First-principles data

We ran PBEsol on CaCuIn2 in Cmcm and found that its mass density is 6.43 g cm⁻³, its formation energy with respect to competing phases is 17 meV atom⁻¹ and its D(E_F) is 0.31 per eV per atom.

We ran the study of adsorption in HSE06 (starting from r2SCAN+rVV10's structures) on Li3Ag3Sn(0001) in P6_3/m and found that its DFT-HSE06 adsorption energy of atomic hydrogen is -0.33 eV.

We ran r²SCAN on LiCu2O2(001) in Pnma and found that its r²SCAN adsorption energy of H is 0.36 eV.

We ran r²SCAN on Nb in Im-3m and found that its V/N is 18.0 Å^3/atom. Measurements on Nb (Im-3m) find a volume of 18.56 Å³/atom (diffraction).